First-principles data

We ran r2SCAN meta-GGA on Ba5Zn2Sn (space group I4/mcm) and found that its magnetic polarization J is 0.025 T and its spin polarisation P(EF) is 28 %.

We ran r2SCAN meta-GGA on AlMn4SiC2 (space group P-6m2, #187) and found that its colour parameter L* is 78, its CIE 1976 a* coordinate is 1, its colour coordinate b* is 4 and its C*ab is 4.

When ZnNi2TeO6 (space group Pnnm) is calculated with r²SCAN+U, the average volume per atom is 10.9 A^3/atom.

When Zn2Rb3Cs3O5 (space group Cm, #8) is calculated with r²SCAN shifted to the HSE06 gap, the zero-frequency electronic refractive index is 1.80, the clamped-ion dielectric permittivity ε(∞) is 3.22, the optical constant n at 589 nm is 1.85, the zero-frequency electronic birefringence Δn(0) is 0.062, the birefringence at 589 nm is 0.085 and the V-number is 18.

When Hf2Ni2Pd2InAl (space group P-4m2) is calculated with r2SCAN meta-GGA, the calculated Eg is 0.00 eV.

We ran r²SCAN+rVV10 on LuLiRb2Cl6 (space group Fm-3m, #225) and found that its barycentre of the filled part of the Cl 3p band referenced to the valence band edge Ev is -1.27 eV.

We ran r²SCAN+U on low-temperature clinopyroxene VLiSi2O6 and found that its Néel point is 21 K, its mean-field ordering temperature is 81 K, its TCW is -76 K, its energy width of the spin-wave spectrum is 21 meV, its maximum magnon velocity v_max is 8.0 km/s and its lowest magnon velocity is 2.6 km/s. Experimentally, VLiSi2O6 (C2/c) has a Néel temperature of 24 K (by nuclear magnetic resonance, on a powder).

When Pd5Se2 (space group C2/c, #15) is calculated with r2SCAN meta-GGA, the volume-normalized absorption cross section of a small nanosphere in water (400–700 nm) is 19 μm²/μm³ and the volume-normalized absorption cross section of a small nanosphere in water (700–1350 nm) is 5.6 μm²/μm³.